DFT results

| Formula | Symmetry | System | experimental value | Functional | Remark | Computed band-gap energy [eV] |
|---|---|---|---|---|---|---|
| Sb2AsS2 | C2/m | +4.5% biaxial strain in the (100) plane, other dimensions held | - | MN12-SX | - | 1.0 |
| NbAs | I41md, no. 109 | -2.25% strain along the [110] axis, no transverse cell relaxation | unstrained NbAs (I41md): band gap 0 eV (metallic, no gap) | HSEsol | - | 0.0 |
| ReSTe | F-43m, no. 216 | - | - | GGA-PBEsol | doubtful: the gap is so narrow that the bands may be crossed or inverted | 0.1 |
| Au4Ga4Se7Te | P3m1, no. 156 | constrained to the In4Ga4Se7Te lattice | - | rev-vdW-DF2 | - | 0.0 |
| SiH4 | I-43m, no. 217 | ε_biax = -2.4% in the (111) plane | - | DFT-LDA | - | 5.3 |
| Zn3STe2 | C222, no. 21 | C222 ordering | - | GGA-PBEsol | - | 0.3 |
| C30H10F6N2O4S2 | P21/c, no. 14 | at 2 GPa | - | HSE06+D3(BJ) | - | 1.4 |
| YSeS | Cm, no. 8 | - | - | HSE06 hybrid DFT | - | 2.6 |
| GaPbBi2 | Fm-3m, no. 225 | constrained to the GaSnBi2 lattice | - | HSE12s+SOC | - | 0.0 |
| Pb2RuTaO6 | P4/mmm | +2% biaxial strain in the (110) plane | - | HSE06 hybrid DFT | - | 0.0 |
| Sb2Se2Te | R-3m | -1% uniaxial strain along [11-20] | - | HSE06+D3 | - | 0.8 |
| WCoPt6 | Fmmm, no. 69 | - | - | HISS | - | 0.0 |
| Rb4TeSSe4 | Cm, no. 8 | ε_biax = +0.8% in the (100) plane | - | HSE06 hybrid DFT | - | 1.8 |
| ordered Sn1.5Si1.5N4 | C2, no. 5 | uniaxial [001] strain of +1% | - | GW (G0W0@r²SCAN) | - | 2.9 |
| CAl4I6O | R3m | - | - | rVV10 | - | 1.6 |
| NaGaCl3Br | Cm, no. 8 | uniaxial [010] strain of -2.4% | - | GW (G0W0@HSE06) | - | 7.2 |